First-principles data

At the HSE06@PBE level, a free-standing 2D crystal of Al5InTe3Se3 (+1% equibiaxial in-plane strain) (remark: doubtful) shows an ionization potential of 5.71 eV.

At the GFN1-xTB (tight binding) level, SnGe in #160 (+3% (0001) biaxial strain) shows a strain energy of 13.31 meV per atom and a mean in-plane normal stress in the tension-positive convention of 2.238 GPa.

According to HSE, a sheet of HfSnSeS3 (+1.6% uniaxial strain in its plane, at right angles to a shortest lattice vector, other dimensions held) has an ionization potential of 7.04 eV.

According to r²SCAN, HfZrSi2O8 in #3 has a mean bond length between the Zr site and its 6 nearest neighbours of 2.073 Å.

At the Stillinger-Weber (force field) level, Zn2SeTe in #156 (P = 4 GPa) (remark: without LO-TO splitting) shows a highest optical phonon frequency at Γ of 328 cm-1.

At the GGA-PBE level, AlBAs2 in #115 shows an a-axis lattice constant of 3.684 Å, a lattice parameter c of 5.463 Å, a crystallographic density D_x of 4.202 g/cm³ and a mean distance to the closest neighbouring atom of 2.237 Å.

According to MEAM (force field), Ti4C3 in #160 (-1% strain applied along the [0001] axis) (remark: doubtful: it relaxed to a cell whose proportions differ from the given one's by over 8%) has a strain energy of 1.147 meV per atom and a σ (uniaxial, tension positive) of -3.043 GPa.

At the GW (G₀W₀@PBE) level, cubic perovskite PbSnO3 in Pm-3m (started as Pmmm) shows a calculated band gap of 2.22 eV. Experimentally, PbSnO3 (Fd-3m) has a band gap of 2.8 eV (powder, UV-vis diffuse reflectance).

At the PBE+D3(BJ) level, ZrSn3S8 in #12 (-0.5% strain applied along the [010] axis) shows an a-axis lattice constant of 23.93 Å, a cell parameter along the b axis of 3.637 Å, a lattice parameter c of 6.377 Å, a crystallographic density D_x of 4.352 g/cm³, a mean distance to the closest neighbouring atom of 2.565 Å and a d_min(S–first shell) of 2.553 Å.

At the DFT-LDA level, cubic PbTiO3 in Pm-3m (at 4 GPa) shows a m_h* (harmonic average over directions) of 0.413 m_e.

According to GGA-PBEsol, Hf2Zr2SnS10 in #166 has a DOS near E_F (about ±0.4 eV) of 0.281 states/eV per atom.

At the GGA-PBEsol level, PbCdSSe in #160 shows an a-axis lattice constant of 4.073 Å, a lattice parameter c of 19.93 Å, a crystallographic density D_x of 7.495 g/cm³, a mean distance to the closest neighbouring atom of 2.813 Å, a d_min(Se–first shell) of 2.835 Å and a d_max from Se to its first coordination shell of 3.007 Å.